First-principles data

Formula & Symmetry & System & measured & Functional & Remark & Result \\
\hline
Heusler SnTiPd$_{2}$ & - & - & a = 6.335 Å (cubic MnCu2Al-type full Heusler, 300 K, powder XRD) & revPBE+D3 & - & lattice parameter along the a axis 6.343 angstrom \\
Ta & Im-3m & - & longitudinal speed of sound = 4.1 km/s (polycrystal, 293 K), transverse speed of sound = 2 km/s (293 K), Debye temperature = 240 K (low-temperature value) & DFT (LDA) & - & longitudinal sound velocity 4.22 km s⁻¹; transverse elastic wave velocity 1.98 km s⁻¹; Debye temperature 257 K \\
antimony(V) oxide & C2/c, No. 15 & - & - & PBE0 & - & calculated minimum direct energy gap 3.18 eV \\
rock-salt strontium oxide & - & - & shear modulus = 58.7 GPa (300 K, Hill average of single-crystal elastic constants), Young's modulus = 146.9 GPa (240 K, Hill average of single-crystal elastic constants), Poisson's ratio = 0.235 (isotropic average of measured elastic constants), C11 = 173 GPa (NaCl type, single crystal, 298 K), C12 = 47 GPa & r2SCAN+D4 & - & effective isotropic shear modulus μ 60.8 GPa; polycrystalline Young's modulus E 150 GPa; orientation-averaged Poisson's ratio 0.237; C$_{11}$ 188 GPa; C$_{12}$ 48.8 GPa; C$_{13}$ 48.8 GPa \\
Ir$_{2}$Ho & Fd$\bar{3}$m, No. 227 & - & - & B3LYP & - & enthalpy of formation -1.01 eV per atom \\
permingeatite (Cu$_{3}$SbSe$_{4}$) & - & - & band gap = 0.31 eV (298 K) & revPBE+D3 & - & calculated E$_{gap}$ 0.00 eV \\
strontium thiogallate & Fddd, No. 70 & - & band gap = 4.4 eV (orthorhombic) & DFT-HSE06 & - & calculated E$_{gap}$ 4.00 eV \\
wurtzite GaN & P63mc & - & band gap = 3.39 eV (300 K) & PBE+D3 & - & calculated E$_{gap}$ 1.85 eV \\
tetragonal thallium monosulfide & I4/mcm, No. 140 & structure relaxed with r2SCAN+rVV10 & TlS (TlS II, α-NaFeO2 type, R-3m): optical gap = 1.0 eV (298 K, high-pressure phase retained at ambient pressure, uncertainty 0.1 eV, optical absorption) & LAK & - & calculated minimum direct energy gap 1.51 eV \\
face-centered cubic platinum & - & - & - & AM05 & - & net magnetization 0.00 μB per atom \\
aluminum & Fm$\bar{3}$m, No. 225 & - & volume = 16.60 Å³/atom (diffraction) & DFT-r2SCAN & - & atomic volume 15.9 Å^3/atom \\
monoclinic lead chromate & - & - & b = 7.438 Å (single crystal, single-crystal X-ray diffraction, on the paper's own axes) & vdW-DF2 & - & lattice parameter along the a axis 7.054 angstrom; b 7.657 angstrom; cell length c 8.956 angstrom; lattice angle β 127.24 degrees \\
rhombohedral bismuth telluride & - & - & a = 4.39, c = 30.502 Å (tetradymite-type) & SCAN & - & lattice parameter along the a axis 4.402 angstrom; cell length c 32.038 angstrom \\
half-Heusler yttrium platinum antimonide & - & structure relaxed at the r²SCAN level & band gap = 0.16 eV (high-temperature resistivity) & DFT-HSE06 & - & calculated E$_{gap}$ 0.79 eV \\
Li$_{2}$SO$_{4}$·H$_{2}$O & P2$_{1}$, No. 4 & - & volume = 10.33 Å³/atom (diffraction) & r2SCAN+D4 & - & atomic volume 10.0 Å^3/atom \\
europium iron garnet (Eu$_{3}$Fe$_{5}$O$_{12}$) & - & - & a = 12.498 Å (garnet) & HSEsol & - & lattice parameter along the a axis 12.370 angstrom \\
B2 AlPd & Pm$\bar{3}$m, No. 221 & - & a = 3.036 Å (CsCl type, high-temperature phase) & AM05 & - & lattice parameter along the a axis 3.040 angstrom \\
fcc copper & - & - & a = 3.615 Å (fcc) & revPBE+D3 & - & lattice parameter along the a axis 3.529 angstrom \\
ZrSe3 & P21/m & - & - & MS2 & - & enthalpy of formation -1.17 eV per atom \\
CdEuGeS$_{4}$ & Ama2, No. 40 & - & - & HSEsol & in its own antiferromagnetic order & net magnetization 0.00 μB per atom \\
cubic silicon hexaboride & - & - & SiB6 (phase not stated): formation enthalpy = -122 kJ/mol & revPBE & - & enthalpy of formation 0.45 eV per atom \\
TiCo$_{2}$Si & Fm$\bar{3}$m, No. 225 & - & - & BEEF-vdW & - & spin moment at the Co site 1.06 μ_B; spin moment at the Ti site 0.04 μ_B \\
Li4GeS4 & Pnma & - & - & r2SCAN+D3 & - & enthalpy of formation -1.23 eV per atom \\
gray arsenic & R$\bar{3}$m, No. 166 & - & volume = 21.52 Å³/atom (299 K, diffraction) & SCAN & - & atomic volume 21.9 Å^3/atom \\